* CuZnO2 (space group C2/m): r²SCAN+D3(BJ) volume 9.4 Å³/atom
* tetragonal lead(II) titanate (space group P4mm), biaxially strained by +1% in the (110) plane: GGA-PBE energy relative to the unstrained cell 1.204 meV/atom, mean in-plane stress, positive in tension 1.534 GPa
* rhombohedral BaTiO3 (space group R3m): PBE0 calculated band gap 4.49 eV; vs measured: BaTiO3 (tetragonal perovskite): band gap = 3.2 eV (approximate value)
* Ta2RuFe (space group P4/mmm): RPBE calculated band gap 0.00 eV
* IrNi$_{3}$Ge$_{2}$Si$_{2}$ (space group Pm), biaxially strained by +3% in the (100) plane: GGA-PBEsol longest distance from Ge to its first shell of neighbours 2.829 Å, strain normal to the (100) plane -2.668 %
* CoBi2GeO6 (space group R3), -1.5% biaxial strain in the (0001) plane: LDA density of states within about 0.2 eV of the Fermi level 0.630 states/eV per atom, spin polarisation near the Fermi level -99.05 %, largest spin moment on one atom 2.472 μB, energy relative to the unstrained cell 5.463 meV/atom, mean in-plane stress, positive in tension -4.729 GPa
* Hf2S3Te (space group P3m1): GGA-PBE density of states within about 0.2 eV of the Fermi level 0.375 states/eV per atom
* InGa (space group Pm-3m): GGA-PBE density of states within about 0.2 eV of the Fermi level 0.450 states/eV per atom, mean Fermi velocity 13.42 10⁵ m/s
* copper indium ditelluride (space group I-42d), biaxially strained by +0.75% in the (110) plane: PET-MAD-S 1.6 (machine-learned potential) volume 30.6 Å³/atom; vs measured: unstrained CuInTe2 (I-42d): volume = 29.33 Å³/atom (diffraction)
* InB$_{5}$N$_{4}$P$_{2}$ (space group Amm2): PBE+D3(BJ) density 3.191 g/cm³, mean distance to the nearest neighbour 1.588 Å, lattice constant a 6.645 Å, lattice constant b 2.858 Å, lattice constant c 15.72 Å, mean distance from the In site to its 3 nearest neighbours 1.933 Å
* ScPb2AsS6 (space group Fm-3m): PET-OMAD-S (machine-learned potential) volume 22.0 Å³/atom
* Ga$_{2}$S$_{2}$Se (space group P-3m1): PBE+D3(BJ) lowest optical phonon at the zone centre (negative if imaginary) -144.2 cm⁻¹
* defect chalcopyrite mercury indium selenide, biaxially strained by -0.75% in the (001) plane: GGA-PBE strain normal to the (001) plane 0.774 %
* PbSrHf$_{2}$O$_{6}$ (space group Pmm2), applied [010]–[100] shear of +2.25%: GGA-PBE mean distance to the nearest neighbour 2.166 Å, shortest distance from Pb to its first shell of neighbours 2.538 Å, longest distance from Pb to its first shell of neighbours 2.572 Å
* InGa2P3 (space group Imm2), at 4 GPa: GGA-PBEsol (remark: without LO-TO splitting) top optical phonon 398 cm-1
* Ba$_{2}$CoGe$_{2}$O$_{7}$ (space group P-42$_{1}$m): PBE+U volume 16.8 Å³/atom; vs measured: volume = 16.32 Å³/atom (300 K, diffraction)
* Cu$_{5}$Cl$_{3}$Br$_{2}$ (space group Immm): GGA-PBEsol (remark: doubtful: the gap is so narrow that the bands may be inverted) hole mass (harmonic mean over directions) 0.672 m_e
* hexagonal tungstia (space group P6/mmm), uniaxial strain ε = -0.5% along [11-20]: GGA-PBE volume 15.3 Å³/atom; vs measured: unstrained WO3 (P6/mmm): volume = 14.99 Å³/atom (diffraction)
* demicheleite-(Br) (bismuth thiobromide): PET-OMat-S+D3(BJ) (machine-learned potential) volume 26.8 Å³/atom; vs measured: volume = 26.00 Å³/atom (diffraction)
* GaAl$_{2}$N$_{3}$ (space group P3m1): LDA calculated smallest direct gap 3.030 eV; vs measured: GaAl2N3 (alloy, P63mc): band gap = 4.87 eV (film, optical transmittance and reflectance)
* W$_{3}$MoO$_{12}$ (space group P4), biaxially strained by -0.5% in the (001) plane: GGA-PBEsol energy relative to the unstrained cell 0.458 meV/atom, mean in-plane stress, positive in tension -0.738 GPa
* zirconium titanate (space group C2/m): LDA calculated band gap 2.66 eV; vs measured: ZrTiO4 (alloy, Pbcn): band gap = 3.65 eV (diffuse reflectance at room temperature)
* TaWS$_{4}$ (space group P-6m2): rev-vdW-DF2 elastic constant C33 59.14 GPa, elastic constant C44 12.04 GPa
* AlB$_{3}$N$_{4}$ (space group Imm2): r²SCAN+rVV10 lattice constant a 2.633 Å, lattice constant b 12.77 Å, lattice constant c 4.692 Å, density 2.429 g/cm³, mean distance to the nearest neighbour 1.496 Å, shortest distance from N to its first shell of neighbours 1.363 Å